Calculated properties

PdTeO₃ (C2/m) by rVV10 -> density 6.462 g/cm^3, average nearest-neighbor distance ⟨dNN⟩ 1.978 Å, unit cell dimension b 7.144 Å, average distance d_avg from Te to the 3 nearest atoms 1.973 Å
scheelite-type CaMoO4 (I41/a) by DFT (r2SCAN) -> density 4.253 g/cm^3, average nearest-neighbor distance ⟨dNN⟩ 1.891 Å, lattice parameter a 5.236 Å, length of lattice vector c 11.39 Å, average distance d_avg from Ca to the 8 nearest atoms 2.458 Å; vs experiment: density = 4255 kg/m³ (tetragonal 4/m, single crystal), a = 5.226, c = 11.43 Å (scheelite, 298 K, X-ray diffraction)
Ge2Bi3SbTe8 (Cm) by rev-vdW-DF2 -> density 6.918 g/cm^3, average nearest-neighbor distance ⟨dNN⟩ 3.011 Å, lattice parameter a 28.77 Å, unit cell dimension b 4.301 Å, length of lattice vector c 7.457 Å, conventional unit cell angle β 94.88 °
ordered In₀.₅Ga₂.₅S₄ (P2/m) by rev-vdW-DF2 -> density 4.419 g/cm^3, average nearest-neighbor distance ⟨dNN⟩ 2.451 Å, lattice parameter a 6.308 Å, unit cell dimension b 3.614 Å, length of lattice vector c 12.07 Å, conventional unit cell angle β 100.6 °
Ag4Fe2Sn2Se7S (Pm) by DFT-PBEsol (remark: not the ground state) -> density 5.692 g/cm^3, average nearest-neighbor distance ⟨dNN⟩ 2.417 Å, lattice parameter a 6.804 Å, unit cell dimension b 8.127 Å, length of lattice vector c 7.203 Å, conventional unit cell angle β 90.27 °
YLu₃S₄Te₂ (C2) by DFT (r2SCAN) -> density 5.760 g/cm^3, average nearest-neighbor distance ⟨dNN⟩ 2.739 Å, lattice parameter a 6.698 Å, unit cell dimension b 13.23 Å, length of lattice vector c 6.695 Å, conventional unit cell angle β 104.3 °
TiCu₂F₈ (P3̄m1) by DFT (r2SCAN) -> density 4.160 g/cm^3, average nearest-neighbor distance ⟨dNN⟩ 1.903 Å, lattice parameter a 6.215 Å, length of lattice vector c 3.902 Å, average distance d_avg from Cu to the 5 nearest atoms 1.973 Å
ordered Bi₂Si₀.₅Ge₀.₅O₅ (Cm) by DFT (r2SCAN) -> density 7.933 g/cm^3, average nearest-neighbor distance ⟨dNN⟩ 1.921 Å, lattice parameter a 5.507 Å, unit cell dimension b 15.48 Å, length of lattice vector c 5.386 Å, conventional unit cell angle β 90.09 °
Al₄NPAs₂ (I4̄2m) by DFT (r2SCAN) -> density 3.425 g/cm^3, average nearest-neighbor distance ⟨dNN⟩ 2.129 Å, lattice parameter a 5.297 Å, length of lattice vector c 10.46 Å, mean nearest-neighbour (NN) separation for aluminum 1.959 Å
La2OSe2 (Cmcm) by DFT-PBEsol -> density 6.272 g/cm^3, average nearest-neighbor distance ⟨dNN⟩ 2.667 Å, lattice parameter a 4.066 Å, unit cell dimension b 13.06 Å, length of lattice vector c 9.007 Å, average distance d_avg from O to the 4 nearest atoms 2.528 Å
Ta₂SbO₇F (Cmmm) by hybrid DFT (HSE06) -> density 7.774 g/cm^3, average nearest-neighbor distance ⟨dNN⟩ 1.958 Å, lattice parameter a 6.431 Å, unit cell dimension b 10.70 Å, length of lattice vector c 3.816 Å, average distance d_avg from Ta to the 7 nearest atoms 2.027 Å
ordered ZnAl₀.₅Ga₁.₅Se₂S₂ (P222) by DFT-PBEsol -> density 4.425 g/cm^3, average nearest-neighbor distance ⟨dNN⟩ 2.350 Å, lattice parameter a 5.288 Å, unit cell dimension b 5.301 Å, length of lattice vector c 10.86 Å, average distance d_avg from Ga to the 4 nearest atoms 2.377 Å
Ta5Te4 (I4/m) by DFT-PBEsol -> density 12.41 g/cm^3, average nearest-neighbor distance ⟨dNN⟩ 2.780 Å, lattice parameter a 10.22 Å, length of lattice vector c 3.623 Å, average distance d_avg from Ta to the 7 nearest atoms 2.844 Å
Cs₂InBr₃Cl₂ (Cm) by DFT (r2SCAN) -> density 3.610 g/cm^3, average nearest-neighbor distance ⟨dNN⟩ 2.829 Å, lattice parameter a 10.15 Å, unit cell dimension b 11.16 Å, length of lattice vector c 7.552 Å, conventional unit cell angle β 132.0 °
FeOsIn6 (Pmn21) by DFT (r2SCAN) -> density 8.883 g/cm^3, average nearest-neighbor distance ⟨dNN⟩ 2.626 Å, lattice parameter a 7.283 Å, unit cell dimension b 6.921 Å, length of lattice vector c 6.934 Å, average distance d_avg from Os to the 9 nearest atoms 2.763 Å
TiPt₃S₃TeSe₄ (Cm) by r2SCAN+D3(BJ) -> density 7.607 g/cm^3, average nearest-neighbor distance ⟨dNN⟩ 2.446 Å, lattice parameter a 23.17 Å, unit cell dimension b 3.642 Å, length of lattice vector c 6.194 Å, conventional unit cell angle β 101.6 °
LaPt4Pd (P6/mmm) by DFT (r2SCAN) -> density 15.27 g/cm^3, average nearest-neighbor distance ⟨dNN⟩ 2.768 Å, lattice parameter a 5.404 Å, length of lattice vector c 8.822 Å, average distance d_avg from Pd to the 6 nearest atoms 2.708 Å
Zn12SiGe5O24 (P1) by DFT (r2SCAN) -> density 4.697 g/cm^3, average nearest-neighbor distance ⟨dNN⟩ 1.792 Å, lattice parameter a 8.784 Å, unit cell dimension b 8.785 Å, length of lattice vector c 8.789 Å, average distance d_avg from Si to the 4 nearest atoms 1.640 Å
La₂Ag₄AlCdIn₂ (P4mm) by DFT (r2SCAN) -> density 7.524 g/cm^3, average nearest-neighbor distance ⟨dNN⟩ 2.839 Å, lattice parameter a 4.630 Å, average distance d_avg from Al to the 5 nearest atoms 2.608 Å, average distance d_avg from Cd to the 5 nearest atoms 2.753 Å
ordered Mg₀.₂₅Cd₀.₇₅Se₀.₅Te₀.₅ (Cm) by DFT (r2SCAN) -> density 5.144 g/cm^3, average nearest-neighbor distance ⟨dNN⟩ 2.675 Å, lattice parameter a 14.76 Å, unit cell dimension b 4.468 Å, length of lattice vector c 7.713 Å, conventional unit cell angle β 100.5 °
Co₅IrCu₂Al₆ (Pm) by DFT-PBEsol -> density 7.286 g/cm^3, average nearest-neighbor distance ⟨dNN⟩ 2.483 Å, lattice parameter a 4.614 Å, unit cell dimension b 2.696 Å, length of lattice vector c 14.31 Å, conventional unit cell angle β 96.43 °
Pt₅PdCo₂Ni₄ (Imm2) by DFT (r2SCAN) (remark: doubtful: the run may have ended in a false, metastable or unconverged electronic or spin state) -> density 15.06 g/cm^3, average nearest-neighbor distance ⟨dNN⟩ 2.615 Å, lattice parameter a 3.818 Å, unit cell dimension b 11.47 Å, length of lattice vector c 7.219 Å, average distance d_avg from Ni to the 12 nearest atoms 2.654 Å
NiPt₇Sn₈ (P3̄m1) by DFT (r2SCAN) -> density 12.37 g/cm^3, average nearest-neighbor distance ⟨dNN⟩ 2.696 Å, lattice parameter a 8.226 Å, length of lattice vector c 5.439 Å, average distance d_avg from Pt to the 8 nearest atoms 2.740 Å, average distance d_avg from Ni to the 8 nearest atoms 2.680 Å
BaIn₂Po₄ (I422) by DFT (r2SCAN) -> density 6.964 g/cm^3, average nearest-neighbor distance ⟨dNN⟩ 3.034 Å, lattice parameter a 8.868 Å, length of lattice vector c 7.294 Å, average distance d_avg from In to the 4 nearest atoms 2.918 Å
CdIrAlSn (Cmc2₁) by DFT (r2SCAN) -> density 9.825 g/cm^3, average nearest-neighbor distance ⟨dNN⟩ 2.656 Å, lattice parameter a 4.014 Å, unit cell dimension b 9.716 Å, length of lattice vector c 7.806 Å, average distance d_avg from Sn to the 12 nearest atoms 3.014 Å
lithium orthoantimonate (P2/c) by hybrid DFT (HSE06) -> density 4.550 g/cm^3, average nearest-neighbor distance ⟨dNN⟩ 1.995 Å, lattice parameter a 5.117 Å, unit cell dimension b 6.080 Å, length of lattice vector c 5.109 Å, conventional unit cell angle β 108.4 °; vs experiment: a = 5.146, b = 6.079, c = 5.129 Å (single crystal, 293 K, single-crystal X-ray diffraction, on the paper's own axes)
VRuRh₄ (P2/m) by DFT (r2SCAN) -> density 11.52 g/cm^3, average nearest-neighbor distance ⟨dNN⟩ 2.636 Å, average distance d_avg from Ru to the 12 nearest atoms 2.649 Å
ordered Mg₀.₂₅Hg₀.₂₅Zn₀.₅Se₀.₂₅S₀.₇₅ (Cm) by hybrid DFT (HSE06) -> density 4.815 g/cm^3, average nearest-neighbor distance ⟨dNN⟩ 2.402 Å, lattice parameter a 14.88 Å, unit cell dimension b 4.012 Å, length of lattice vector c 6.925 Å, conventional unit cell angle β 117.7 °
Zr₄Ta₂Si₅ (C2/m) by DFT (r2SCAN) -> density 6.621 g/cm^3, average nearest-neighbor distance ⟨dNN⟩ 2.558 Å, lattice parameter a 6.505 Å, unit cell dimension b 11.07 Å, length of lattice vector c 6.466 Å, conventional unit cell angle β 110.9 °
Os4Sb4TeS3 (P1) by hybrid DFT (HSE06) -> density 10.56 g/cm^3, average nearest-neighbor distance ⟨dNN⟩ 2.454 Å, lattice parameter a 6.250 Å, unit cell dimension b 6.305 Å, length of lattice vector c 6.339 Å, average distance d_avg from Te to the 4 nearest atoms 2.570 Å
CoRh₃Sb₈ (P1) by DFT (r2SCAN) -> density 8.578 g/cm^3, average nearest-neighbor distance ⟨dNN⟩ 2.583 Å, lattice parameter a 6.550 Å, unit cell dimension b 6.622 Å, length of lattice vector c 6.687 Å, average distance d_avg from Rh to the 6 nearest atoms 2.641 Å
Y2Ag2Mg2Ga (Cm) by DFT (r2SCAN) -> density 5.535 g/cm^3, average nearest-neighbor distance ⟨dNN⟩ 2.832 Å, lattice parameter a 10.27 Å, unit cell dimension b 4.611 Å, length of lattice vector c 6.887 Å, conventional unit cell angle β 109.7 °